BaZnPF(100) surface (P4/nmm), 4.2 Å thick layer / RPBE (remark: doubtful: it includes the strain energy of another functional's geometry) / surface energy σ 0.46 J m⁻²
Al7P3Sb2As2 (P1) / GFN1-xTB (tight binding) / shear modulus (VRH average) 30.10 GPa / E_Hill 79.03 GPa / maximum zone-centre phonon frequency ω_max of the modelled cell 426.5 cm^-1
KNbO3 (P4mm), Cl(O) defect (6-fold site), substitution level 1/24 / SevenNet-0 (machine-learned potential) / ΔE_sub 1.96 eV
GaInO3 (R-3) / DFT (PBEsol) / E_form -1.76 eV per atom
BiS2(001) surface (C2/m), 4.4 Å thick layer / PW91 / CBM depth below vacuum 4.23 eV
In7Bi (P-6m2), V(In)^{0} defect (site 1 of 3), simulation box of 24 atoms / PBE+D3(BJ) / DOS within ~0.4 eV of EF 0.526 states/eV per atom
HfTi3(100) surface (Imm2), 9.0 Å thick layer / DFT (PBEsol) / work function Φ 3.31 eV
monoclinic GaAlO3 / DFT (PBEsol) / hole effective mass mh* harmonically averaged over directions 4.088 m_e
TiTaNbC3 (I4mm), (110) surface, 4.4 Å film / DFT (PBEsol) / DOS within ~0.2 eV of EF 0.397 states/eV per atom
Fe3Sn (Fm-3m), As(Sn) defect, substitution level 1/8 / DFT (PBEsol) / DOS within ~0.4 eV of EF 0.855 states/eV per atom / spin polarisation near the Fermi level -29.68 % / net spin magnetization integrated over the cell 48.42 μ_B / max. atomic spin moment ms 2.601 μ_B
NbWO4 (I-4m2), (100) surface, 6.0 Å film / RPBE / work function Φ 3.90 eV
NiFe (R-3m) / r2SCAN meta-GGA / magnetization M 1.76 μB per atom [experiment: Fe0.5Ni0.5 (alloy, Fm-3m): saturation moment per atom = 1.65 μB (magnetisation)]
TiNbAlC (P63mc) / DFT (PBE) / average volume per atom 14.3 A^3/atom
Hf4TiC5 (C2/m), Nb(Hf) defect (site 2 of 2), substitution level 1/12 / r2SCAN+SOC / DOS within ~0.4 eV of EF 0.148 states/eV per atom
W2S3Se (P3m1), V(Se)^{0} defect, simulation box of 24 atoms / DFT-LDA / calculated largest gap near EF 0.369 eV / calculated energy of the lowest unoccupied state relative to the highest occupied state 0.369 eV
Ti2CN(001) surface (Pmmn), 18.1 Å thick layer / r2SCAN meta-GGA / calculated bandgap 0.00 eV
orthorhombic MgSiN2(100) surface, 7.9 Å thick layer / DFT (PBEsol) / ionization potential (IP) 4.85 eV
InGaS2 (R3m), 2D sheet, 2-layer-thick film / PBE+D3 (remark: doubtful) / ionization potential (IP) 6.31 eV
Ca2Pb3Sb3 (P-4m2) / DFT (PBE) / E_form -0.37 eV per atom
B20 RuGe (P213), (001) surface, 7.2 Å film / DFT (PBEsol) / surface energy σ 1.94 J m⁻²
Sc5AlN6(100) surface (C2/m), 6.7 Å thick layer / DFT (PBE) / ionization potential (IP) 3.26 eV
Na3I2Br (P-6m2) / DFT (PBEsol) / cell parameter a 4.322 Å / lattice parameter c 11.46 Å / mass per unit volume 3.607 g cm⁻³ / mean NN distance 3.113 Å / minimum interatomic distance 3.040 Å
HfTiS6 (Pm), sheet, 1 layer / PBE+D3(BJ) / E_form -1.19 eV per atom
Zr2N(001) surface (P42/mnm), 8.2 Å thick layer / DFT (PBEsol) / work function Φ 3.12 eV
CoAl, (110) thin film, thickness t ≈ 8 Å / DFT-LDA / work function Φ 5.11 eV
CaNi4PbSi2 (P-6m2), Cu(Ni) defect (7-fold site), substitution level 1/16 / PET-OMat-S (machine-learned potential) / ΔE_sub 0.55 eV
NiCu(11-20) surface (P-6m2), 4.9 Å thick layer / DFT-LDA (remark: doubtful: it includes the strain energy of another functional's geometry) / surface energy σ 2.58 J m⁻²
Bh CoPt / DFT (PBEsol) / elastic tensor component C12 185.8 GPa / elastic tensor component C13 163.8 GPa / elastic tensor component C33 424.8 GPa / elastic tensor component C44 89.13 GPa / max. atomic spin moment ms 1.893 μ_B / isotropic Poisson ratio (VRH) 0.314 [experiment: CoPt (P4/mmm): ordered moment = 1.7 μB (for Co, on a powder)]
Ti5NbN6 (C2/m) / DFT (PBEsol) / cell parameter a 9.940 Å / lattice parameter b 2.991 Å / lattice parameter c 8.477 Å
MgCd2Zn3O6 (P3m1), Mg(Zn)^{0} defect (site 2 of 3), simulation box of 36 atoms / DFT (PBE) / average outward displacement of the defect's nearest neighbors -0.013 Å / displacement d_max of the most displaced host atom 0.014 Å
Fe3Ge (Pm-3m), N(i)^{0} defect, simulation box of 32 atoms / DFT (PBEsol) / displacement d_max of the most displaced host atom 0.059 Å
MnBi2Te4 (R-3m), 2D sheet, layer count 1 / r2SCAN+rVV10 / max. atomic spin moment ms 4.341 μ_B